First-principles data

| compound | symmetry | system | experiment | method | result |
|---|---|---|---|---|---|
| zinc-blende GaSb | F-43m | - | bulk modulus = 56 GPa (polycrystal, 298 K) | vdW-DF-cx | compression modulus 50 GPa |
| C15 ZrCr₂ | - | - | - | MS2 | C33 241 GPa; C44 54.0 GPa; C66 54.0 GPa |
| MAX-phase Ti₂GaN | - | r2SCAN-optimized structure | bulk modulus = 189 GPa (anvil cell compression) | RPA | compression modulus 171 GPa |
| CePO4 | P21/c | - | b = 7.016 Å (diffraction, on the paper's own axes) | HSE06 | unit-cell edge length a 6.463 Å; unit-cell parameter b 7.052 Å; c lattice constant 8.203 Å; unit cell parameter beta 125.90 degrees |
| Nb3Au | Pm-3n | - | Debye temperature = 280 K (A15, calorimetric) | B3LYP | Debye characteristic temperature 292 K |
| 1T-VSe₂ | P3̄m1 | - | - | r²SCAN0 | theoretical band-gap energy 0.0 eV |
| Fe2Mo3O8 | P63mc | - | - | r²SCAN0 | ΔEf -2.0 eV atom⁻¹ |
| rock-salt EuS | - | - | - | B3LYP | theoretical minimum direct band gap 1.49 eV |